Crystal & Symmetry & experimental value & Functional & Result \\
\hline
GaHg2AgTe4 & I-42m, #121 & - & HSE06+D3 & V/N 31.3 Å3/atom \\
Ir2Er3Li & P-3m1, #164 & - & DFT (r2SCAN) & formation energy per atom -0.82 eV/atom \\
MgB2C2 & Pbcn, #60 & - & DFT-PBEsol & G 106 GPa; Young's modulus of elasticity 260 GPa \\
In2Se3 (indium(III) selenide) & Cm, #8 & In2Se3 (phase not stated): band gap = 1.3 eV (indirect, bulk) & r2SCAN+rVV10 & calculated energy gap 0.36 eV \\
AlZn2CuZrHf & Cm, #8 & - & DFT (r2SCAN) & V/N 16.2 Å3/atom \\
PdAsP & Pbcn, #60 & - & DFT (r2SCAN) & bulk modulus B_0 106 GPa \\
ZrSi (zirconium monosilicide) & Cmcm, #63 & ZrSi (Pnma): volume = 17.41 Å³/atom (diffraction) & DFT (r2SCAN) & V/N 18.9 Å3/atom \\
La2O2Te (lanthanum oxytelluride) & P-3m1, #164 & - & hybrid DFT (HSE06) & net spin moment 0.00 μB/atom \\
TcZn2CdMg12Te16 & I-42m, #121 & - & r2SCAN+rVV10 & G 13 GPa; Young's modulus of elasticity 36 GPa \\
Hf2O(AsO4)2 & C2/m & - & DFT (r2SCAN) & V/N 14.0 Å3/atom \\
Ga3In8N11 & P21, #4 & - & DFT (r2SCAN) & formation energy per atom -0.24 eV/atom \\
Cu2NaSbSe4 & I-42m, #121 & - & r2SCAN+rVV10, with faces that a learned potential relaxed and DFT didn't & 5 nm particle formation energy from slabs optimized with a machine learning potential rather than DFT -0.327 eV/atom \\